Simulation summary

HSE06 predicts that calcium aluminum phosphide (Ca3Al2P4) (space group #15) has a theoretical minimum direct band gap of 1.93 eV.
HSE06 gives RbSbO3 (space group #34) a theoretical minimum direct band gap of 3.76 eV and a bandgap calculated with spin–orbit coupling (SOC) of 3.77 eV.
HSE06+D3 gives CdI2-type SiS2 (space group #164) a theoretical minimum direct band gap of 2.89 eV, a density ρ of 2.97 g/cm^3 and a decomposition energy (negative if stable) of 39 meV per atom. In experiments on SiS2 (orthorhombic, Ibam), the density is 2.02 g/cm³.
r2SCAN0 predicts that calcium zirconium oxide (Ca2Zr3O8) (space group #12) has a theoretical minimum direct band gap of 6.72 eV, a density ρ of 4.35 g/cm^3 and a decomposition energy (negative if stable) of 64 meV per atom.
HSE06 gives RuSbI (space group #198) a theoretical minimum direct band gap of 1.29 eV.
HSE06 predicts that PdSeS (space group #19) has a theoretical minimum direct band gap of 1.54 eV and a bandgap calculated with spin–orbit coupling (SOC) of 0.81 eV. In experiments on PdSeS (PdS2 type), the band gap is 0.65 eV. In experiments on PdSeS (alloy, Pbca), the band gap is 0.65 eV.
HSE06 predicts that AlBeZn3AsS4 (space group #1) has a theoretical minimum direct band gap of 3.42 eV.
HSE06 gives lithium indium nitride (Li6InN3) (space group #9) a theoretical minimum direct band gap of 2.57 eV.
HSE06 gives barium palladium selenide (Ba4PdSe3) (space group #187) a theoretical minimum direct band gap of 1.05 eV and a bandgap calculated with spin–orbit coupling (SOC) of 1.00 eV.
HSE06 predicts that Y2O2Te (space group #139) has a theoretical minimum direct band gap of 3.06 eV and a bandgap calculated with spin–orbit coupling (SOC) of 1.65 eV.
HSE06 gives HfCd2SiO6 (space group #14) a theoretical minimum direct band gap of 3.90 eV.
HSE06 predicts that barium hafnium nitride (BaHfN2) (space group #194) has a theoretical minimum direct band gap of 1.30 eV and a bandgap calculated with spin–orbit coupling (SOC) of 0.57 eV. In the lab, BaHfN2 (P4/nmm) shows a smallest direct gap of 2.18 eV (298 K, diffuse reflectance) and a band gap of 2.17 eV (polycrystal, optical absorption edge).